According to GGA-PBEsol, tetragonal VCuAs [P4/nmm] has an average volume per atom of 13.9 Å³/atom. At the SCAN+rVV10 level, orthorhombic InS [Pnnm] shows an average volume per atom of 24.1 Å³/atom. As measured, it has a volume of 23.29 Å³/atom (diffraction).